Computed values

crystal, symmetry, case, method, remark, result, measured
cubic SrSnO₃, -, -, GW (G0W0 from LDA), -, calculated band gap 2.6 eV, SrSnO3 (Pnma): band gap = 4.0 eV (approximate value)
RuMn₃S₈, No. 148, -, optB88-vdW, doubtful: it includes the strain energy of another functional's geometry, formation energy -0.7 eV/atom, -
Ga₂Al₂N₃P, No. 156, -, PET-OMat-S (machine-learned potential), -, lowest optical phonon at the zone centre (negative if imaginary) 84.36 cm⁻¹, -
Ge₂Si₃C₃Sn₂, No. 156, -, PW91, -, density of states within about 0.2 eV of the Fermi level 0.151 states/eV per atom, -
Ca₂VN₃, No. 15, "(001) biaxial strain, ε = +1.5%", GGA-PBEsol, without LO-TO splitting, highest zone-center phonon 920 cm-1, -
Bi₂Te₃, No. 166, -, PBE+D3(BJ), doubtful: the gap is so narrow that the bands may be inverted, electron effective mass 0.09 m_e, "electron mass = 0.58 m_e (tetradymite, density-of-states)"
GaPN₂O, No. 8, "(001) biaxial strain, ε = -3%", SevenNet-0 (machine-learned potential), -, "energy relative to the unstrained cell 22.47 meV/atom; mean in-plane stress, positive in tension -10.15 GPa", -
Nb₂O₅, No. 55, -, HSE06@PBE, -, calculated smallest direct gap 4.437 eV, "Nb2O5 (orthorhombic T-phase, Pbam): band gap = 3.42 eV (powder, UV-vis spectroscopy)"
In₂TeS, No. 69, "(001) biaxial strain, ε = -0.8%", r²SCAN, -, lattice constant a 6.929 Å; lattice constant b 11.66 Å; lattice constant c 11.84 Å; density 5.409 g/cm³; mean distance to the nearest neighbour 2.820 Å; shortest distance from Te to its first shell of neighbours 2.808 Å, -
MgZnO2, P3m1, P3m1 order with 33% unlike pairs, LAK, doubtful: it includes the strain energy of another functional's geometry, formation energy -2.4 eV/atom, -
orthorhombic-II HfO₂, -, "(010) biaxial strain, ε = +1%", GGA-PBE, -, lattice constant a 5.609 Å; lattice constant b 3.305 Å; lattice constant c 6.569 Å; density 11.48 g/cm³; mean distance to the nearest neighbour 2.152 Å; shortest distance from Hf to its first shell of neighbours 2.141 Å, unstrained HfO2 (phase not stated): density = 10.2 g/cm³
Cu2ZnTiS4, Pmn21, -, MACE-MPA-0 (machine-learned potential), without LO-TO splitting, highest zone-center phonon 389 cm-1, -